When wolframite-type gallium tantalate (+2% biaxial strain in the (001) plane) is calculated with GGA-PBEsol, the electron effective mass is 0.90 m_e. We ran HISS on MoWB (P4/mbm) and found that its theoretical band gap is 0.00 eV. We ran r²SCAN on hexagonal HfMnGaC (P-6m2, no. 187) (spins ferromagnetic) (remark: doubtful) and found that its formation energy is -0.40 eV/atom. When tetragonal TaRh (P4/mmm, no. 123) is calculated with BEEF-vdW, the density of states within about 0.2 eV of the Fermi level is 0.779 states/eV per atom, the mean Fermi velocity is 6.069 10⁵ m/s, the shear modulus (Hill average) is 84.41 GPa, the Young's modulus (Hill average) is 225.9 GPa, the elastic constant C11 is 380.7 GPa and the elastic constant C12 is 137.1 GPa. When monoclinic MgAl2Se2Te2 (C2, no. 5) is calculated with GGA-PBEsol, the electron effective mass is 0.29 m_e. When rhombohedral Ba4Se3 (R-3m, no. 166) is calculated with optPBE-vdW, the theoretical band gap is 0.00 eV. We ran r²SCAN on rhombohedral ZnSnCl6 (R-3, no. 148) (-1.5% biaxial strain in the (0001) plane) and found that its volume is 22.6 Å³/atom. We ran HSE on rhombohedral Ta3In2S6 (R32, no. 155) (remark: doubtful: it relaxed to a cell whose proportions differ from the given one's by over 8%) and found that its volume is 22.8 Å³/atom. We ran GGA-PBEsol on cubic MnRhCoGe (F-43m, no. 216) (+1% uniaxial strain along [111]) and found that its magnetic moment is 1.25 μB/atom. As measured, MnRhCoGe (LiMgPdSn-type (Y-type) cubic Heusler, F-43m) has a saturation moment per atom of 1.225 μB (5 K, vibrating sample magnetometry up to 50 kOe). When trigonal Mg3Cd2HgSe6 (P3m1, no. 156) (at 8 GPa) is calculated with GGA-PBEsol, the volume is 24.1 Å³/atom. We ran r²SCAN on hexagonal ZnGa2GeO6 (P-6m2, no. 187) and found that its formation energy is -1.69 eV/atom. When Ce2Ir3PdSi4 (P-4m2) (at 10 GPa) is calculated with r²SCAN (remark: doubtful), the volume is 16.4 Å³/atom. We ran GGA-PBEsol on monoclinic PdNi7Si8 (Cm, no. 8) and found that its density of states within about 0.4 eV of the Fermi level is 0.282 states/eV per atom. We ran HSE on orthorhombic IrCo6Ti5 (Cmmm, no. 65) (on the lattice of IrCo6Ni5) and found that its density of states within about 0.4 eV of the Fermi level is 0.606 states/eV per atom. We ran HSE on Pb5CdS6 (P-3m1) (at 2 GPa) and found that its volume is 24.7 Å³/atom. We ran HSE on tetragonal lead(II) oxide (+1% uniaxial strain along [100]) (remark: doubtful) and found that its hole mass (harmonic mean over directions) is 1.944 m_e. We ran PET-MAD-S 1.6 (machine-learned potential) on rhombohedral Zr3VC3N (R3m, no. 160) and found that its lowest optical phonon at the zone centre (negative if imaginary) is 118.2 cm⁻¹. When rhombohedral CaBi2S4 (R-3m, no. 166) is calculated with PET-MAD-S 1.6+D3(BJ) (machine-learned potential), the volume is 25.2 Å³/atom. When monoclinic WHfTe4 (Cm, no. 8) is calculated with r2SCAN+rVV10, the volume is 27.1 Å³/atom. When Na2BrI (Imma) is calculated with HSEsol, the theoretical smallest direct gap is 4.463 eV. When tetragonal Hf2Mn (I4/mmm, no. 139) (on the lattice of Ta2Mn) is calculated with GGA-PBEsol, the elastic Debye temperature is 277.0 K. We ran GGA-PBEsol on HfGa2-type TiAl2 (+2% biaxial strain in the (001) plane) and found that its volume is 16.0 Å³/atom. In the lab, unstrained TiAl2 (Cmmm) shows a volume of 16.09 Å³/atom (diffraction). We ran r2SCAN+D3(BJ) on tetragonal AgCdSbS4 (I-4, no. 82) (on the lattice of AgCdPS4) and found that its theoretical band gap is 1.33 eV. When orthorhombic Ba2Sc2O5 (Pbam, no. 55) (at 4 GPa) is calculated with HSE, the longest distance from Ba to its first shell of neighbours is 2.927 Å and the change in volume is -3.417 %. We ran OFR2 on monoclinic FeCo2Ni2Pt (Cm, no. 8) (remark: doubtful: it includes the strain energy of another functional's geometry) and found that its formation energy is -0.07 eV/atom. We ran SevenNet-0 (machine-learned potential) on trigonal LuTiTaO6 (P-31c, no. 163) (remark: without LO-TO splitting) and found that its highest zone-center phonon is 726 cm-1. When trigonal CaPb2S3 (P-3m1, no. 164) is calculated with HSE, the density is 5.960 g/cm³, the mean distance to the nearest neighbour is 2.924 Å, the lattice constant a is 4.154 Å, the lattice constant c is 10.27 Å and the mean distance from the Pb site to its 6 nearest neighbours is 2.983 Å. When monoclinic TiAl5TaRe2 (Cm, no. 8) (on the lattice of TiAl5TaMn2) is calculated with GGA-PBEsol, the density of states within about 0.2 eV of the Fermi level is 0.500 states/eV per atom. When rhombohedral As2S2Se (R3m, no. 160) (on the lattice of Sb2S2Se) is calculated with r2SCAN+D3(BJ), the electron effective mass is 0.19 m_e. When cubic TiCo7 (Fm-3m, no. 225) is calculated with WC, the magnetic moment is 1.12 μB/atom. When monoclinic C24H28N2O4 (C2/c, no. 15) (at 1 GPa) is calculated with optB88-vdW, the hole mass (harmonic mean over directions) is 3.463 m_e. We ran GGA-PBEsol on tetragonal Hg2Zn5Se7 (I-4m2, no. 119) and found that its volume is 24.1 Å³/atom.